Simulation summary

ordered Hf<sub>0.25</sub>Ti<sub>0.75</sub>Si<sub>2</sub> [No. 38] | r²SCAN | a-axis length 7.166 Å | b-axis lattice constant 3.566 Å | c-axis length 13.83 Å | ρ 5.138 g cm⁻³ | average nearest-neighbor distance ⟨d<sub>NN</sub>⟩ 2.500 Å
MnCoPdNi [Pmm2], -1% biaxial strain in the (001) plane | GGA-PBE | a-axis length 2.655 Å | b-axis lattice constant 3.570 Å | c-axis length 5.348 Å | ρ 9.139 g cm⁻³ | average nearest-neighbor distance ⟨d<sub>NN</sub>⟩ 2.501 Å | minimum distance from Pd to its nearest neighbors 2.589 Å
RuVO<sub>4</sub> [No. 65], ε<sub>biax</sub> = +3% in the (001) plane | GGA-PBEsol | a-axis length 6.716 Å | b-axis lattice constant 6.820 Å | c-axis length 2.683 Å | ρ 5.837 g cm⁻³ | average nearest-neighbor distance ⟨d<sub>NN</sub>⟩ 1.930 Å | minimum distance from V to its nearest neighbors 1.904 Å
LiPt<sub>2</sub>Sn [No. 194], ε<sub>biax</sub> = -0.75% in the (0001) plane | r²SCAN | a-axis length 4.432 Å | c-axis length 8.243 Å | ρ 12.22 g cm⁻³ | average nearest-neighbor distance ⟨d<sub>NN</sub>⟩ 2.686 Å | minimum distance from Li to its nearest neighbors 2.775 Å | largest Li–ligand distance in the first coordination shell 3.285 Å
delafossite ScCuO<sub>2</sub> [No. 166], uniaxial [0001] strain of +2.4% | GGA-PBEsol | a-axis length 3.180 Å | c-axis length 17.39 Å | ρ 4.596 g cm⁻³ | average nearest-neighbor distance ⟨d<sub>NN</sub>⟩ 1.913 Å | minimum distance from Sc to its nearest neighbors 2.117 Å | largest Sc–ligand distance in the first coordination shell 2.117 Å; vs measured: unstrained ScCuO2 (delafossite, R-3m): a = 3.22, c = 17.099 Å
InCuH<sub>2</sub>O<sub>2</sub> [No. 115] | GGA-PBE | a-axis length 4.850 Å | c-axis length 2.888 Å | ρ 5.191 g cm⁻³ | average nearest-neighbor distance ⟨d<sub>NN</sub>⟩ 1.467 Å | minimum distance from In to its nearest neighbors 2.431 Å | largest In–ligand distance in the first coordination shell 2.981 Å
SnWS<sub>4</sub> [No. 10], at a pressure of 3 GPa | rev-vdW-DF2 | a-axis length 5.315 Å | b-axis lattice constant 3.409 Å | c-axis length 6.523 Å | ρ 6.061 g cm⁻³ | average nearest-neighbor distance ⟨d<sub>NN</sub>⟩ 2.435 Å | minimum distance from S to its nearest neighbors 2.371 Å
K7CrSb4 [Pmn21] | GGA-PBE | a-axis length 10.94 Å | b-axis lattice constant 9.741 Å | c-axis length 8.814 Å
AuO<sub>2</sub> [No. 63], uniaxial [100] strain of +0.8% | PBE+D3(BJ) | a-axis length 3.066 Å | b-axis lattice constant 10.66 Å | c-axis length 5.104 Å | ρ 9.120 g cm⁻³ | average nearest-neighbor distance ⟨d<sub>NN</sub>⟩ 1.990 Å | minimum distance from O to its nearest neighbors 1.989 Å
SnGe<sub>6</sub>Pb [No. 6], ε<sub>biax</sub> = -2% in the (100) plane | GGA-PBE | a-axis length 7.459 Å | b-axis lattice constant 4.182 Å | c-axis length 7.303 Å | ρ 5.868 g cm⁻³ | average nearest-neighbor distance ⟨d<sub>NN</sub>⟩ 2.531 Å | minimum distance from Pb to its nearest neighbors 2.671 Å
TaNbO<sub>5</sub> [No. 11] | GGA-PBE | a-axis length 3.869 Å | b-axis lattice constant 7.763 Å | c-axis length 6.840 Å | ρ 5.949 g cm⁻³ | average nearest-neighbor distance ⟨d<sub>NN</sub>⟩ 1.936 Å | cell angle beta (conventional cell) 105.9 degrees
ZnBi<sub>2</sub>O<sub>6</sub> [No. 136] | GGA-PBE | a-axis length 4.939 Å | c-axis length 9.932 Å | ρ 7.940 g cm⁻³ | average nearest-neighbor distance ⟨d<sub>NN</sub>⟩ 2.120 Å | minimum distance from O to its nearest neighbors 2.114 Å | largest O–ligand distance in the first coordination shell 2.158 Å; vs measured: a = 4.841, c = 9.751 Å (trirutile, X-ray diffraction)
ordered Zr<sub>0.25</sub>Ti<sub>0.75</sub>O<sub>2</sub> [No. 6], uniaxial [100] strain of -1% | GGA-PBEsol | a-axis length 5.976 Å | b-axis lattice constant 3.778 Å | c-axis length 9.244 Å | ρ 2.887 g cm⁻³ | average nearest-neighbor distance ⟨d<sub>NN</sub>⟩ 1.854 Å | minimum distance from Zr to its nearest neighbors 1.928 Å
Cs2ClBr [P4mm] | GGA-PBE | a-axis length 4.291 Å | c-axis length 25.79 Å | ρ 3.997 g cm⁻³ | average nearest-neighbor distance ⟨d<sub>NN</sub>⟩ 3.705 Å
W<sub>3</sub>Al [No. 71], uniaxial [001] strain of +3.6% | GGA-PBE | a-axis length 3.148 Å | b-axis lattice constant 4.442 Å | c-axis length 9.171 Å | ρ 14.98 g cm⁻³ | average nearest-neighbor distance ⟨d<sub>NN</sub>⟩ 2.709 Å | minimum distance from Al to its nearest neighbors 2.722 Å
SiO<sub>2</sub> [No. 20], ε<sub>biax</sub> = -1% in the (001) plane | r²SCAN | a-axis length 4.894 Å | b-axis lattice constant 8.756 Å | c-axis length 8.205 Å | ρ 2.270 g cm⁻³ | average nearest-neighbor distance ⟨d<sub>NN</sub>⟩ 1.607 Å | minimum distance from O to its nearest neighbors 1.602 Å; vs measured: SiO2 (C2221): a = 5.034, b = 8.755, c = 8.212 Å (diffraction, on the paper's own axes); unstrained SiO2 (α-tridymite, C2221): density 2.26 g/cm³ (natural mineral)
LaAgSTe [No. 14], ε<sub>biax</sub> = -1.6% in the (010) plane | GGA-PBE | a-axis length 6.608 Å | b-axis lattice constant 7.989 Å | c-axis length 7.666 Å | ρ 6.697 g cm⁻³ | average nearest-neighbor distance ⟨d<sub>NN</sub>⟩ 2.675 Å | minimum distance from La to its nearest neighbors 2.937 Å
bcc In, uniaxial [111] strain of -1% | GGA-PBE | a-axis length 3.792 Å | ρ 6.997 g cm⁻³ | average nearest-neighbor distance ⟨d<sub>NN</sub>⟩ 3.253 Å | minimum distance from In to its nearest neighbors 3.253 Å | largest In–ligand distance in the first coordination shell 3.294 Å | ⟨ε<sub>⊥</sub>⟩ 0.393 %; vs measured: unstrained In (distorted cubic close-packed, I4/mmm): density 7.29 g/cm³ (298 K)
Al2PAs [R3m], +1.5% uniaxial strain along [0001] | GGA-PBEsol | a-axis length 3.929 Å | c-axis length 19.61 Å | ρ 3.038 g cm⁻³ | average nearest-neighbor distance ⟨d<sub>NN</sub>⟩ 2.403 Å | minimum distance from As to its nearest neighbors 2.437 Å | largest As–ligand distance in the first coordination shell 2.476 Å
In2GeSiO7 [Cm] | r²SCAN | a-axis length 6.657 Å | b-axis lattice constant 8.746 Å | c-axis length 4.838 Å | ρ 5.341 g cm⁻³ | average nearest-neighbor distance ⟨d<sub>NN</sub>⟩ 1.757 Å | cell angle beta (conventional cell) 102.4 degrees
TiNbSi<sub>4</sub> [No. 22] | GGA-PBEsol | a-axis length 4.778 Å | b-axis lattice constant 8.244 Å | c-axis length 8.584 Å | ρ 4.972 g cm⁻³ | average nearest-neighbor distance ⟨d<sub>NN</sub>⟩ 2.535 Å | minimum distance from Nb to its nearest neighbors 2.575 Å
Ni<sub>3</sub>Zn<sub>3</sub>GaSb [No. 38] | GGA-PBEsol | a-axis length 4.225 Å | b-axis lattice constant 5.417 Å | c-axis length 9.434 Å | ρ 8.671 g cm⁻³ | average nearest-neighbor distance ⟨d<sub>NN</sub>⟩ 2.505 Å | minimum distance from Ga to its nearest neighbors 2.476 Å
HfVNiSi<sub>4</sub> [No. 63] | GGA-PBE | a-axis length 3.580 Å | b-axis lattice constant 31.00 Å | c-axis length 3.587 Å
ordered W<sub>0.125</sub>Mo<sub>0.875</sub>N [No. 8] | GGA-PBE | a-axis length 9.968 Å | b-axis lattice constant 5.735 Å | c-axis length 5.667 Å | ρ 9.918 g cm⁻³ | average nearest-neighbor distance ⟨d<sub>NN</sub>⟩ 2.153 Å | cell angle beta (conventional cell) 90.03 degrees